{"formula": "orthorhombic C3 Hf2 N1 Ta2", "sg": "Pmmm", "case": "neutral nitrogen-on-carbon antisite (N_C) (next to 2 Hf and 4 Ta), 32-atom cell, from the pure elements", "xc": "r²SCAN", "E_f [eV]": -0.61}
{"formula": "trigonal Fe2 Te1", "sg": "P3̄m1", "case": "indium at the iron position (In_Fe) (10-fold site), 1 in 16", "xc": "HSE06+D3(BJ)", "substitution energy [eV]": 0.86}
{"formula": "orthorhombic Al1 P3 Si1", "sg": "Pnma", "case": "(001) facet, 9.1 Å film", "xc": "revTPSS", "VBM depth below vacuum [eV]": 5.22}
{"formula": "HfCrSi", "sg": "Pnma", "case": "Y substituting for Hf, 1 in 8", "xc": "LDA", "remark": "doubtful: it includes the strain energy of another functional's geometry", "substitution energy [eV]": 1.02}
{"formula": "wurtzite-derived MgGeN₂", "case": "cadmium at the magnesium position (Cd_Mg), 12.5% Cd", "xc": "DD-r2SCANH", "calculated maximum bandgap in the neighbourhood of the Fermi energy [eV]": 4.612, "calculated ε(lowest unoccupied) − ε(highest occupied) [eV]": 4.612, "observed": "MgGeN2 (Pna21): band gap = 4.28 eV (film, optical transmittance)"}
{"formula": "RbIO3", "sg": "Pmn21", "case": "(110) surface, 10.9 Å film", "xc": "HISS+SOC", "electron affinity [eV]": 1.84}
{"formula": "hexagonal Be2 Re1", "sg": "P6₃/mmc", "case": "(101̄0) facet, 11.3 Å film", "xc": "r²SCAN", "mean density of states in a window of roughly ±0.2 eV centred on EF [states/eV per atom]": 0.427}
{"formula": "monoclinic As1 Sc3 Te3", "sg": "P2₁/m", "xc": "GGA-PBEsol", "lowest zone-centre optic mode frequency (negative when imaginary) [cm⁻¹]": 50.45}
{"formula": "RuZnO4", "sg": "P2/c", "case": "(001) surface, 5.0 Å film", "xc": "r²SCAN", "calculated band-gap energy [eV]": 0.00}
{"formula": "LuCd", "case": "(110) film, about 13 Å thick, with In for the outermost Cd", "xc": "GGA-PBEsol", "mean nearest-neighbour distance [angstrom]": 3.116, "thickness d from the bottommost to the topmost atom [angstrom]": 10.41, "first-neighbor distance from a substitutional site to the film's host atoms [angstrom]": 3.127}
{"formula": "YScTa2O8", "sg": "C2", "case": "P substituting for O (site 4 of 4), 1 in 16", "xc": "AM05", "net μ_spin per cell [μ_B]": 1, "highest spin magnetic moment among all atomic sites [μ_B]": 0.511}
{"formula": "tetragonal Fe1 Si2", "sg": "P4/mmm", "case": "tantalum at the iron position (Ta_Fe), 1 in 8", "xc": "AM05", "mean density of states in a window of roughly ±0.4 eV centred on EF [states/eV per atom]": 0.489}
{"formula": "tetragonal Ag3 Pt1", "sg": "I4/mmm", "case": "(100) facet, 8.1 Å film", "xc": "WC", "mean density of states in a window of roughly ±0.2 eV centred on EF [states/eV per atom]": 0.303}
{"formula": "trigonal Ge12 Si3 Sn1", "sg": "P3m1", "xc": "HSEsol", "calculated ε(lowest unoccupied) − ε(highest occupied) [eV]": 0.199}
{"formula": "monoclinic Al1 Ca6 Ga2 La3 N3", "sg": "C2/m", "xc": "r²SCAN", "longitudinal sound velocity vl (polycrystalline) [km s⁻¹]": 5.180, "transverse elastic wave velocity in the polycrystal [km s⁻¹]": 3.035, "θD from the mean sound velocity [K]": 347.1}
{"formula": "monoclinic C6 Hf3 Sc2 Y1", "sg": "C2/m", "xc": "PET-OMAD-S (machine-learned potential)", "shear modulus (VRH average) [GPa]": 115.1, "VRH-averaged elastic modulus E [GPa]": 286.6, "maximum phonon frequency at Γ (simulation cell) [cm⁻¹]": 616.8, "Poisson's ratio (Voigt–Reuss–Hill average)": 0.244, "longitudinal sound velocity vl (polycrystalline) [km s⁻¹]": 6.343, "transverse elastic wave velocity in the polycrystal [km s⁻¹]": 3.689}
{"formula": "Ca1 Ga1 Rh1 Sr1", "case": "slab cut parallel to the (112̄0) plane, about 11 Å thick (on the ordered crystal's own axes), with Al for the outermost Ga", "xc": "BEEF-vdW", "electron work function [eV]": 3.26}
{"formula": "RuCo2Ni", "sg": "P3m1", "xc": "PBEsol+DMFT", "largest long-lived d-shell local moment in the paramagnetic state [μ_B]": 0.881, "largest unscreened (instantaneous) d-shell local moment [μ_B]": 1.662}
{"formula": "YIrSn", "sg": "Pnma", "case": "(001) surface, 11.9 Å film", "xc": "HSE12s", "remark": "doubtful: it includes the strain energy of another functional's geometry", "specific surface energy [J/m2]": 1.51}
{"formula": "Rb2YScS4", "sg": "P-3m1", "case": "(11-20) surface, 5.9 Å film", "xc": "HSE", "calculated band-gap energy [eV]": 2.67}
{"formula": "HfTi2O", "sg": "Cmmm", "case": "(100) surface, 11.4 Å film", "xc": "SCAN+rVV10", "electron work function [eV]": 4.09}
{"formula": "tetragonal In1 La1 O1 Se2", "sg": "P4/nmm", "xc": "GGA-PBEsol", "calculated Eg^dir [eV]": 0.786}
{"formula": "CaLa2Cu2O6", "sg": "I4/mmm", "case": "(101) surface, 3.7 Å film", "xc": "r²SCAN", "mean density of states in a window of roughly ±0.2 eV centred on EF [states/eV per atom]": 0.414}
{"formula": "trigonal Ce1 Li2 N2", "sg": "P3̄m1", "case": "(101̄1) facet, 5.4 Å film", "xc": "r²SCAN", "mean nearest-neighbour distance [angstrom]": 2.111, "z_max − z_min of the slab's atomic positions [angstrom]": 3.882, "minimum atomic pair distance r_min [angstrom]": 2.065}